* SnSe (P63mc): rev-vdW-DF2 bulk modulus 28 GPa [observed: SnSe (Pnma): bulk modulus 31 GPa (isothermal)]
* fergusonite LuNbO4 (C2/c), +1% uniaxial strain along [010]: HSE06 hybrid DFT (remark: doubtful) average electron effective mass 1.39 m0
* CoPd2Ni5 intermetallic (Cmmm): PET-OMat-S (machine-learned potential) formation enthalpy 0.03 eV/atom
* Mo2V2S3Te5 (P3m1): vdW-DF2 volume 25.6 Å^3/atom
* nickel lithium phosphide (Ni5LiP) (P4/mmm), uniaxial strain ε = +1.5% along [110]: DFT (PBEsol) average DOS within approximately ±0.2 eV of the Fermi level 1.108 states/eV per atom, spin polarization around the Fermi energy -22.45 %, maximum atom-resolved spin moment 0.166 μB, E(ε) − E(0) 1.407 meV/atom, uniaxial normal stress (compression negative) 2.598 GPa
* technetium platinum oxide (TcPt3O6) (Cmmm): DFT (PBEsol) average DOS within approximately ±0.2 eV of the Fermi level 0.454 states/eV per atom, polycrystalline shear modulus in the Voigt-Reuss-Hill approximation 51.77 GPa, aggregate Young's modulus Y (VRH) 145.2 GPa, ν (Hill average) 0.403, polycrystalline longitudinal sound velocity 5.238 km s⁻¹, shear sound speed (polycrystalline) 2.114 km s⁻¹
* FeCo3Au3 intermetallic (Cm), uniaxial strain ε = -3% along [100]: PBEsol+DMFT maximum PM-phase persistent d-shell moment 2.474 μB, instantaneous d-shell moment (maximum over sites) 2.722 μB
* GaAl4As4Sb (I-4m2): SCAN volume 24.0 Å^3/atom
* Co6NiTa2Si2 (P3m1): BEEF-vdW volume 12.3 Å^3/atom
* V2ZrTaW4Si4 (Amm2): DFT (PBEsol) formation enthalpy -0.39 eV/atom
* thallium iron oxide (Tl6Fe2O5) (Cm), fixed K6Fe2O5 cell: HSE06 hybrid DFT theoretical lowest direct band-gap energy E_dir 1.017 eV, maximum atom-resolved spin moment 3.551 μB
* CaMgCo4 (F-43m): DFT-LDA volume 13.3 Å^3/atom
* Nb2Pt2S6TeSe (Cm): DFT (PBEsol) average DOS within approximately ±0.4 eV of the Fermi level 0.390 states/eV per atom
* rubidium potassium tin chloride (RbKSnCl6) (I-4): r2SCAN meta-GGA average electron effective mass 0.58 m0
* Nb2PtNi3 intermetallic (Pmm2): OFR2 average DOS within approximately ±0.2 eV of the Fermi level 0.708 states/eV per atom
* ZrTiFe2Ir2In2 (P-4m2): revTPSS (remark: doubtful: it includes the strain energy of another functional's geometry) formation enthalpy -0.37 eV/atom
* Rh5Ag3 (Pmm2): MACE-MPA-0 (machine-learned potential) polycrystalline shear modulus in the Voigt-Reuss-Hill approximation 52.52 GPa, aggregate Young's modulus Y (VRH) 140.6 GPa, ν (Hill average) 0.338, polycrystalline longitudinal sound velocity 4.370 km s⁻¹, shear sound speed (polycrystalline) 2.160 km s⁻¹, Debye temperature from elastic constants 289.8 K
* NbMnAl intermetallic (P63/mmc), fixed NbMnGa cell: r2SCAN meta-GGA magnetic moment 0.88 μ_B/atom
* Ti2CoAl5 intermetallic (P4/mmm), at 1.5 GPa: TASK (remark: doubtful: the run may have ended in a false, metastable or unconverged electronic or spin state) average DOS within approximately ±0.2 eV of the Fermi level 0.439 states/eV per atom, spin polarization around the Fermi energy -33.54 %, maximum atom-resolved spin moment 1.362 μB
* La2Co2Pb intermetallic (R-3m): MS1 theoretical band gap Eg 0.00 eV
* C8H4I2O2 (C2/c), fixed C8H4Br2O2 cell: r2SCAN+D3(BJ) mean nearest-neighbor separation 1.304 Å, average distance from the I site to the atoms in its nearest-neighbour shell 2.059 Å
* rhodium nickel phosphide (RhNiP) (P4/nmm): DFT-LDA single-crystal elastic constant C33 493.9 GPa, single-crystal elastic constant C44 99.72 GPa, ν (Hill average) 0.336, polycrystalline longitudinal sound velocity 6.626 km s⁻¹, shear sound speed (polycrystalline) 3.291 km s⁻¹, Debye temperature from elastic constants 487.3 K
* Cs2CaClI3 (Immm): PET-OMat-S (machine-learned potential) volume 48.0 Å^3/atom
* Fe7Co5PtNi (P4mm): PBEsol+SOC magnetic moment 2.10 μ_B/atom